First-principles data

According to r2SCAN meta-GGA, ScHf2Pd4Si4 (space group No. 71) has a volume of 16.1 Å³/atom. At the r2SCAN meta-GGA level, SrCaPd2P2 (space group No. 164) shows a volume of 20.9 Å³/atom. According to r²SCAN+U, Ra3CoNb2O9 (space group No. 164) has a volume of 14.3 Å³/atom. According to r2SCAN meta-GGA, Pt2Cu3Au (space group No. 123) has a volume of 13.8 Å³/atom. At the r²SCAN+rVV10 level, C13H19NO (space group No. 9) shows a volume of 8.1 Å³/atom. According to r2SCAN meta-GGA, BaPd2Al (space group No. 194) has a volume of 23.8 Å³/atom. At the r2SCAN meta-GGA level, NaTl2GdF6 (space group No. 87) shows a volume of 17.4 Å³/atom. According to r²SCAN+U+rVV10, C6H8FeKN3O10 (space group No. 13) has a volume of 10.2 Å³/atom. In experiments on it, the volume is 10.66 Å³/atom (110 K, diffraction). According to r2SCAN meta-GGA, Ni3CuGe2 (space group Imma) has a volume of 11.9 Å³/atom. According to r²SCAN+U, Li2PbPuBr8 (space group No. 2) has a volume of 33.0 Å³/atom. At the r2SCAN meta-GGA level, RbLi6IrO6 (space group No. 166) shows a volume of 10.0 Å³/atom. According to r2SCAN meta-GGA, MgPtNbO6 (space group No. 102) has a volume of 11.2 Å³/atom. At the r2SCAN meta-GGA level, Fe2NbSi (space group No. 225) shows a volume of 12.5 Å³/atom. At the r²SCAN+rVV10 level, SrCuBi (space group P63/mmc) shows a volume of 27.1 Å³/atom. According to r²SCAN+rVV10, Na3LaU2Te6 (space group C2/m) has a volume of 33.4 Å³/atom. According to r2SCAN meta-GGA, CaMgAu2Ga2 (space group No. 164) has a volume of 20.1 Å³/atom. At the r2SCAN meta-GGA level, Hf2Co2Si (space group No. 65) shows a volume of 15.6 Å³/atom. At the r²SCAN+rVV10 level, C9H20O4S2 (space group No. 2) shows a volume of 8.2 Å³/atom. According to r²SCAN+U, Sr5Cr3O12Cl (space group No. 173) has a volume of 15.5 Å³/atom. Experimentally, it has a volume of 15.49 Å³/atom (diffraction). According to r2SCAN meta-GGA, CaPd6Cu6 (space group No. 71) has a volume of 14.2 Å³/atom. At the r²SCAN+rVV10 level, CsCe2AgSe4 (space group No. 63) shows a volume of 30.5 Å³/atom. At the r²SCAN+rVV10 level, Ca3Pa2MgAs6 (space group C2/m) shows a volume of 25.0 Å³/atom. According to r²SCAN+rVV10, Au2UI8 (space group No. 2) has a volume of 38.6 Å³/atom. According to r²SCAN+U, RbPu(CO3)2 (space group C2/c) has a volume of 14.5 Å³/atom. At the r2SCAN meta-GGA level, CsGd2Cu3S5 (space group Cmcm) shows a volume of 21.7 Å³/atom. According to r2SCAN meta-GGA, Ba8IrPtAu2 (space group No. 10) has a volume of 45.6 Å³/atom. According to r2SCAN meta-GGA, Y2Pd5Pt5 (space group No. 47) has a volume of 17.9 Å³/atom. At the r2SCAN meta-GGA level, Y4ZnSe3 (space group No. 221) shows a volume of 24.3 Å³/atom. According to r2SCAN meta-GGA, LaPt3Al2 (space group No. 63) has a volume of 18.9 Å³/atom. According to r2SCAN meta-GGA, Sr2PdPt4Al3 (space group P-4m2) has a volume of 19.5 Å³/atom. According to r²SCAN+rVV10, CuMn5Te8 (space group No. 216) has a volume of 26.6 Å³/atom. According to r2SCAN meta-GGA, Y4Rh2Zn (space group No. 123) has a volume of 23.3 Å³/atom.